| formula | space group | system | functional | remark | result | expt. |
|---|---|---|---|---|---|---|
| ordered Sn0.5Ge0.125Si0.375 | R3m | -0.5% biaxial strain in the (0001) plane | GFN1-xTB (tight binding) | - | strain-induced change in total energy 0.421 meV per atom; direction-averaged in-plane stress σip (positive for tension) -0.282 GPa | - |
| Cu2ScAlO4 | P-3m1 | - | GGA-PBEsol | doubtful | bulk modulus 160 GPa | - |
| Pt2Si | P-62m | +1.2% biaxial strain in the (0001) plane | MACE-MPA-0 (machine-learned potential) | - | average volume per atom 14.9 Å3/atom | unstrained Pt2Si (I4/mmm): volume = 15.49 Å³/atom (diffraction) |
| sc As | - | - | vdW-DF | - | calculated energy gap 0.00 eV | As (Cmce): band gap = 0.29 eV (quoted from a scanning tunnelling study) |
| ordered Hf0.6Zr0.4STe | P3m1 | +1.5% biaxial strain in the (0001) plane | r2SCAN+D3(BJ) | - | out-of-plane strain ε⊥ for the (0001) orientation -0.866 % | - |
| ordered Ga0.6In0.4Sb | R3m | - | vdW-DF2 | - | average volume per atom 36.7 Å3/atom | - |
| PdTaNbS6 | - | two-dimensional (2D) nanosheet, +3% uniaxial strain along a shortest lattice vector | GGA-PBEsol | - | DOS near EF (about ±0.2 eV) 0.138 states/eV per atom; strain-induced change in total energy 9.325 meV per atom; 2D uniaxial stress σ (positive in tension) 3.052 N/m | - |
| B2 CsCl | - | +1% biaxial strain in the (001) plane | PET-OMat-S (machine-learned potential) | - | strain-induced change in total energy 0.828 meV per atom; direction-averaged in-plane stress σip (positive for tension) 0.350 GPa | - |
| Zr2Ti2NbN5 | C2/m | -1% biaxial strain in the (001) plane | r²SCAN | - | lattice parameter along the a axis 10.26 angstrom; lattice parameter b 3.097 angstrom; c 7.739 angstrom; density ρ 6.855 g cm⁻³; average nearest-neighbor distance 2.150 angstrom; distance from titanium to the closest atom in its first coordination shell 2.105 angstrom | - |
| SnGe3 | P3m1 | - | LDA | - | average volume per atom 24.5 Å3/atom | - |
| HfSSe | - | two-dimensional (2D) nanosheet, -0.8% uniaxial strain along a shortest lattice vector | LDA | - | electron affinity (EA) 5.33 eV | - |
| Cd3P2 | P-3m1 | - | GGA-PBEsol | - | E_form 0.04 eV per atom | Cd3P2 (P42/nmc): formation enthalpy = -27.4 kcal/mol (298 K) |
| TaSnC2 | P63mc | at 5 GPa | PET-OMAD-S (machine-learned potential) | - | average volume per atom 14.5 Å3/atom | - |
| Ga6P5As | Cm | - | GGA-PBE | - | average volume per atom 21.5 Å3/atom | - |
| LiCdSn | P63/mmc | - | WC | doubtful | DOS near EF (about ±0.2 eV) 0.376 states/eV per atom | - |
| ScAlTe2H2 | Pmm2 | at 12 GPa | GGA-PBEsol | - | DOS near EF (about ±0.2 eV) 0.180 states/eV per atom | - |
| hexagonal La2O3 | P-3m1 | +1.5% biaxial strain in the (0001) plane | GGA-PBEsol | - | calculated Eg (direct) 3.883 eV | La2O3 (C-form, Ia-3): optical gap = 5.6 eV (film, onset of strong absorption, UV absorption edge) |
| ordered W0.75Mo0.25O3 | I4mm | +1% biaxial strain in the (001) plane | HSE06@PBE | - | calculated energy gap 1.97 eV | - |
| Bi2S3 | R-3m | - | PBE+D3(BJ) | - | density ρ 6.719 g cm⁻³; average nearest-neighbor distance 2.777 angstrom; lattice parameter along the a axis 4.012 angstrom; c 27.35 angstrom; average distance from the S site to its first coordination shell 2.847 angstrom | Bi2S3 (bismuthinite, Pnma): density = 6.78 g/cm³ (natural mineral) |
| ThRh2 | P63/mmc | - | GGA-PBEsol | - | average volume per atom 18.4 Å3/atom | volume = 18.09 Å³/atom (diffraction) |
| FeOCl-type TiNBr | - | +0.75% biaxial strain in the (001) plane | LDA | doubtful: the result may have an error that comes from the set-up or the analysis | electron effective mass 0.22 mₑ | - |
| Ag | - | - | LDA | - | shear sound speed (polycrystalline) 1.892 km/s; θD from elastic constants 250.3 K | transverse speed of sound = 1.61 km/s (polycrystal, 295 K), Debye temperature = 216 K (290 K, from elastic constants) |
| TiNb3Ru8Al4 | R-3m | - | PET-OMat-S (machine-learned potential) | without LO-TO splitting | highest optical phonon frequency at Γ 320 cm^-1 | - |
| Ti4PdPt3Si4 | P-43m | - | GGA-PBEsol | without LO-TO splitting | highest optical phonon frequency at Γ 366 cm^-1 | - |
| CoSb3 skutterudite | - | - | GGA-PBE | - | average volume per atom 23.6 Å3/atom | volume = 23.69 Å³/atom (diffraction) |
| CoGe | Pm-3m | - | GGA-PBEsol | - | density ρ 9.120 g cm⁻³; average nearest-neighbor distance 2.496 angstrom; lattice parameter along the a axis 2.883 angstrom; Ge-site bond length averaged over the 8 nearest neighbours 2.496 angstrom | CoGe (Ni3Sn4 type, C2/m): density = 8.24 g/cm³ (pycnometric) |
| SnSi7C8 | Pm | - | GGA-PBE | - | static k value 11.1 | - |
| NaSrCoF6 | P1 | - | r²SCAN | - | magnetic moment per atom 0.44 μB/atom | - |
| RuCoNi2Si8 | P4mm | - | PET-OMat-S (machine-learned potential) | - | bulk modulus 151 GPa | - |
| BaPbZr2O6 | Pmm2 | - | GGA-PBEsol | doubtful | direction-averaged hole mass mh (harmonic mean) 1.694 mₑ | - |
| corundum-type Mg4Ta2O9 | P-3c1 | -1.2% biaxial strain in the (11-20) plane | r²SCAN | - | electron effective mass 1.18 mₑ | - |
| K6CdCl8 | Fm-3m | - | PET-MAD-S 1.6 (machine-learned potential) | - | polycrystalline shear modulus in the Voigt-Reuss-Hill approximation 9.96 GPa; Young's modulus E in the Hill approximation 25.25 GPa; second-order elastic constant C11 39.46 GPa; second-order elastic constant C12 7.46 GPa; second-order elastic constant C44 7.18 GPa; polycrystalline Poisson's ratio ν (Hill average) 0.268 | - |